First-principles data

Within GGA-PBEsol, a neutral Cd vacancy (site 3 of 6) in Cd3SSe2 (P3m1) (36-atom cell) is found to have a mean outward relaxation of the nearest neighbours around the defect of -0.022 Å and a largest displacement magnitude among host-lattice atoms of 0.133 Å.
Within LDA, hexagonal VPBr (P63mc, No. 186) is found to have a net magnetization of 0.00 μB per atom.
Within AM05, Ba2SrSn3O9 (P-3m1) (remark: doubtful: it includes the strain energy of another functional's geometry) is found to have a BaSnO3–SrSnO3 mixing energy (Pm-3m endmembers as reference) of 1.559 meV per atom.
A neutral Si interstitial in GeSi5 (P-1) (24-atom cell, Si-rich) was studied in PBE+rVV10L (remark: doubtful: it includes the strain energy of another functional's geometry), where its formation enthalpy equals 3.11 eV.
B1 quicklime was studied in RPBE+D3, where its volume equals 14.2 Å³/atom. When CaO (Fm-3m) is measured, the volume is 13.92 Å³/atom (300 K, diffraction).
Within GGA-PBEsol, the (001) surface of arsenopyrite-type RuSbTe (P21/c) (9.1 Å film) is found to have a WF of 4.65 eV.
Within r2SCAN+rVV10, the (110) surface of Si (Ia-3) (14.1 Å film, hydrogen-capped) is found to have an electron affinity (EA) of 4.35 eV.
monoclinic ZrTiSe4 (P2/m, No. 10) was studied in PET-OMAD-S (machine-learned potential) (remark: doubtful: it includes the strain energy of another functional's geometry), where its formation enthalpy equals -1.23 eV per atom.
A neutral Ge-on-Si antisite defect (Ge_Si) (site 1 of 2) in monoclinic SnGeSiN4 (Pm, No. 6) (28-atom cell, chemical potentials of the pure elements) was studied in LDA (remark: doubtful: it includes the strain energy of another functional's geometry), where its formation enthalpy equals 2.30 eV.
The (001) surface of tetragonal lanthanum dicarbide (film thickness 16.3 Å) was studied in GGA-PBEsol, where its N(E) within ~0.2 eV of E_F equals 0.368 states/eV per atom.
Within GGA-PBEsol, monoclinic Sc4AlN5 (C2/m, No. 12) is found to have an a of 10.29 Å, a unit-cell edge length b of 3.107 Å, a c of 7.608 Å, a ρ of 4.328 g/cc, an average nearest-neighbor distance of 2.169 Å and a lattice angle β of the conventional cell of 119.2 °.
tetragonal Zr2Ge2SeS (P4mm, No. 99) was studied in LDA, where its a equals 3.612 Å and its c equals 8.065 Å.
rhombohedral MgNiO2 (R-3m, No. 166) was studied in MACE-MPA-0 (machine-learned potential), where its volume equals 9.7 Å³/atom.
A neutral W-site vacancy (V_W) in a sheet of TaNbW2S8 (simulation box of 36 atoms) was studied in rev-vdW-DF2, where its WF equals 6.00 eV.
Within r2SCAN+rVV10, an atomically thin sheet of monoclinic Sn2GeSe6 (C2/m, No. 12) (1 ML) is found to have an electron affinity (EA) of 5.51 eV.
A (11-20) thin film of Y2ScAlO6 (approximately 8 Å thick, with S on the outermost O sites) was studied in GGA-PBEsol, where its IP equals 7.19 eV.